How well do first-principles methods describe Ag6Mo10O33 (P-1)?

### Static dielectric constant
| source | value | notes |
|---|---|---|
| expt. | 14 | ceramic, microwave, sintered at 500 C |
| r2SCAN+rVV10 | 16.3 | calculated |
| r2SCAN+D4 | 17.5 | calculated |
| r2SCANh | 19.7 | calculated |
| r2SCAN | 19.1 | calculated |
| r2SCAN+D3 | 17.1 | calculated |

### Density
| source | value | notes |
|---|---|---|
| expt. | 5.26 g/cm³ | single crystal, X-ray density |
| r2SCAN+rVV10 | 5.57 g/cm³ | calculated |
| r2SCAN | 5.44 g/cm³ | calculated |

### Volume
| source | value | notes |
|---|---|---|
| expt. | 13.71 Å³/atom | diffraction |
| r2SCANh | 13.3 Å³/atom | calculated |
| r2SCAN | 13.31 Å³/atom | calculated |
| r2SCAN+D3 | 13.09 Å³/atom | calculated |
| PBE+D3 | 13.52 Å³/atom | calculated |
| r2SCAN0 | 13.29 Å³/atom | calculated |
| r2SCAN+rVV10 | 12.98 Å³/atom | calculated |
| r2SCAN+D4 | 13.1 Å³/atom | calculated |
| HSE06+D3 | 13.18 Å³/atom | calculated |